Calculated properties

Compound  Space group  Case  Method  Remark  Maximum zone-center phonon frequency (no LO-TO splitting) [cm⁻¹]  observed
In$_2$Rh  Cmc2$_1$  -3% [001] uniaxial strain  r2SCAN meta-GGA  without LO-TO splitting  228  -
ordered Mg$_{0.2}$Hg$_{0.8}$S  R3m  -  PET-OMAD-S (machine-learned potential)  without LO-TO splitting  349  -
BiLaO$_6$Ra$_2$  C2/m  -  DFT (PBEsol)  without LO-TO splitting  633  -
P$_2$ScY$_2$Zr  Immm  biaxially strained by +1.6% in the (001) plane  PET-OMAD-S (machine-learned potential)  without LO-TO splitting  263  -
Ti2ZrS4Se2  P3m1  -  rVV10  without LO-TO splitting  339  -
CdOSeSr  P6$_3$mc  -  r2SCAN meta-GGA  without LO-TO splitting  528  -
ordered In$_{0.8}$Al$_{0.2}$As  Imm2  -  SevenNet-l3i5 (machine-learned potential)  without LO-TO splitting  322  -
Ga$_2$Pt$_3$Sr  P6/mmm  -  DFT (PBEsol)  without LO-TO splitting  243  -
ordered Ga$_{0.75}$Al$_{0.25}$P$_{0.5}$As$_{0.5}$  P3m1  +1.6% [1-100] uniaxial strain  r2SCAN meta-GGA  without LO-TO splitting  418  -
ordered Cs$_{0.2}$K$_{0.8}$H  C2/m  -  MACE-MPA-0 (machine-learned potential)  without LO-TO splitting  795  -
ordered Rb$_{0.5}$K$_{0.5}$O  C2/c  -  DFT-LDA  without LO-TO splitting  865  -
BS$_3$Y  C2/m  +2.25% (001) biaxial strain, out-of-plane dimension fixed  DFT (PBEsol)  without LO-TO splitting  658  -
GaIr$_2$Mg  P4/mmm  -  DFT (PBEsol)  without LO-TO splitting  356  -
AlPd$_2$Y  P6$_3$/mmc  -  PET-OMAD-S (machine-learned potential)  without LO-TO splitting  289  -
NbVW  P-3m1  shear strain of +5.4% between the [0001] and [1-100] directions  HISS  doubtful: it relaxed to a cell whose proportions differ from the given one's by over 8%; without LO-TO splitting  299  -
Au$_8$NbW  Cmmm  -  PET-MAD-S 1.6 (machine-learned potential)  without LO-TO splitting  206  -
Co$_2$GaMg$_3$  P4/mmm  -  HSE03  doubtful: it relaxed to a cell whose proportions differ from the given one's by over 8%; without LO-TO splitting  262  -
Al$_2$CO  P-4m2  -  PET-OMAD-S (machine-learned potential)  without LO-TO splitting  786  -
LuMgNO  P4/mmm  +1% biaxial strain in the (110) plane  DFT (PBEsol)  without LO-TO splitting  500  -
Ba2TiTaO6  Fm-3m  -  DFT (PBEsol)  without LO-TO splitting  743  -
rhombohedral Sb  -  biaxially strained by +1% in the (11-20) plane  HSE06 hybrid DFT  without LO-TO splitting  168  unstrained Sb (rhombohedral beta-phase (grey arsenic type), R-3m): highest zone-centre phonon = 149.2 cm⁻¹ (Raman spectroscopy)
CsKS  R-3m  -  PET-OMAD-S (machine-learned potential)  without LO-TO splitting  177  -
AgGaSrZn  R3m  -  BEEF-vdW  without LO-TO splitting  162  -
2H-I$_2$Pb  -  -  rev-vdW-DF2  without LO-TO splitting  111  I2Pb (layered hexagonal, P-3m1): highest zone-centre phonon = 94.1 cm⁻¹ (film, 300 K, Raman)